Calculated properties

r2SCAN gives Sc₂ZrPt₉ (No. 123) an elastic modulus c11 of 326 GPa, an elastic modulus c12 of 176 GPa, an elastic modulus c13 of 177 GPa, an elastic modulus c33 of 323 GPa, an elastic modulus c44 of 123 GPa and an elastic modulus c66 of 122 GPa. r²SCAN+U gives MnSe₂O₅ (No. 15) a Pugh's ratio B/G of 1.86, a longitudinal speed of sound of 4.21 km/s, a S-wave velocity V_S of 2.36 km/s, a Debye sound velocity v_D of 2.62 km/s, a T_D of 322 K and a minimal lattice thermal conductivity (k_min) of 0.84 W/mK. r²SCAN+rVV10 gives Na₃Mg₂PaTe₆ (No. 12) a minimum magnesium–tellurium bond distance d_min of 2.99 Å, a minimum protactinium–tellurium bond distance d_min of 3.01 Å and a minimum sodium–tellurium bond distance d_min of 3.19 Å. r²SCAN+U shifted to the HSE06 gap predicts that Ag2NiInF7 (Imma) has a direct absorption edge (α = 1 μm⁻¹) of 4.25 eV, a calculated offset of the absorption onset above the band gap of 0.96 eV, a direct absorption edge (α = 10 μm⁻¹) of 6.68 eV, a direct absorption coefficient at 589 nm of 0.00 per μm and a theoretical maximum power conversion efficiency of a 0.5 μm thick solar cell from direct absorption of 0.3 %. r²SCAN+rVV10 predicts that Ca₂Pd₂Bi₃ (No. 12) has a L* value of 79, an a* value of 0.00, a b* of 7 and a CIELAB chroma C* of 7. r2SCAN gives LiTlHfF₆ (No. 163) a hole effective mass m_h* in the (001) plane of 3.0 m₀ and an effective hole mass along the crystallographic c axis of 0.95 m₀. r²SCAN+rVV10 predicts that NHS₂O₄F₂ (No. 4) has a magnitude of the H quadrupole coupling constant of 0.207 MHz and a highest NQR transition frequency for H of 0.167 MHz. r2SCAN gives Na₃GaH₆ (No. 36) an effective hole mass along the crystallographic c axis of 0.90 m₀, a hole effective mass along a of 8.2 m₀ and a hole mass along the b-axis of 18 m₀. r²SCAN+U predicts that NiMn₃Am₄O₁₂ (No. 2) has a minimum manganese–oxygen bond distance d_min of 1.90 Å, a minimum nickel–oxygen bond distance d_min of 2.03 Å and a minimum americium–oxygen bond distance d_min of 2.34 Å. r2SCAN gives V₃CoRu₂ (No. 123) a bare plasma frequency ω_pl of 3.62 eV, a Fermi-surface rms average of v_F of 2.73 ×10⁵ m/s, a ρ·λ of 12.0 ×10⁻¹⁶ Ω m², a minimum plasma energy ħω_p of 2.81 eV, a maximum plasma energy ħω_p of 3.97 eV and a best-axis ρλ of 9.78 ×10⁻¹⁶ Ω m². r²SCAN+U gives BaCoP2O7 (P-1) a largest sphere-integrated spin magnetisation of 2.59 μB. r²SCAN+rVV10 shifted to the HSE06 gap predicts that K₃VS₄ (No. 62) has a refractive index at 589 nm for light polarized along a of 2.38, a refractive index at 589 nm for light polarized along b of 2.42 and a c-axis refractive index at 589 nm of 2.36. r2SCAN predicts that TaVSn (No. 107) has a minimum tantalum–vanadium bond distance d_min of 2.73 Å and a minimum tantalum–tin bond distance d_min of 2.85 Å. r2SCAN gives Ba4CuAu3 (Pmm2) a shear modulus of elasticity of 12.6 GPa, an elastic modulus (E) of 33.2 GPa, a ν of 0.31, a density of 7.45 g/cc, a modulus of hydrostatic compression of 28.6 GPa and a Ranganathan–Ostoja-Starzewski anisotropy index of 0.31. r²SCAN+rVV10 predicts that Ba₆Bi₂PN (No. 14) has a hole effective mass perpendicular to the ab plane of 0.69 m₀, a hole mass along the b-axis of 0.94 m₀ and a hole effective mass along a of 1.1 m₀. r²SCAN+rVV10 predicts that Cd₂CP₂O₆Cl₂·5H₂O (No. 2) has a hole mass m_h at 13° off the b-axis of 11 m₀ and an effective mass of holes at 14° to the bc-plane normal of 20 m₀. r2SCAN predicts that NiAsS (No. 198) has a magnitude of the As quadrupole coupling constant of 150 MHz, a highest NQR transition frequency for As of 75.0 MHz, an EFG tensor eigenvalue V_zz for S of 6.61 ×10²¹ V/m², an electric field gradient asymmetry η at the sulfur nucleus of 0.00, a magnitude of the S quadrupole coupling constant of 11.1 MHz and a highest NQR transition frequency for S of 5.55 MHz. r²SCAN+rVV10 gives U(HPO3)2 (P-3m1) an average Bader volume of U of 17.5 Å³, an average Bader volume of H of 9.9 Å³, an average Bader volume of P of 3.6 Å³ and an average Bader volume of O of 17.4 Å³. r2SCAN predicts that NiIr₃Zn₄ (No. 139) has an ε_2 at 3 eV excluding the intraband (Drude) term of 12 and an ε_2 at 5 eV excluding the intraband (Drude) term of 5.4. r2SCAN predicts that Mg2Ag5 (C2/c) has an average Bader volume of Mg of 6.3 Å³ and an average Bader volume of Ag of 22.1 Å³. r2SCAN gives CaMgIrSn (Cmc21) a L* value of 73, an a* value of 4, a b* of 5 and a CIELAB chroma C* of 6. HSE06 predicts that Bi₂Ir₂O₇ (No. 227) has a calculated band gap with SOC of 0.00 eV. Measurements on Bi2Ir2O7 (Fd-3m) find a band gap of 0 eV (a metal, no gap). r2SCAN gives Yb (No. 229) a shear modulus of elasticity of 16.6 GPa, an elastic modulus (E) of 39.7 GPa, a ν of 0.20, a density of 8.52 g/cc, a modulus of hydrostatic compression of 21.8 GPa and a Ranganathan–Ostoja-Starzewski anisotropy index of 2.2. In experiments on Yb (Fm-3m), the shear modulus is 9.9 GPa (CRC handbook value), the Young's modulus is 23.9 GPa and the bulk modulus is 13.3 GPa (298 K, isothermal). In experiments on Yb (α), the Poisson's ratio is 0.207 and the density is 6.965 g/cm³ (293 K). r²SCAN+rVV10 predicts that Tl₈Se₃Br₂ (No. 12) has a formation energy from the elements of -0.53 eV/atom.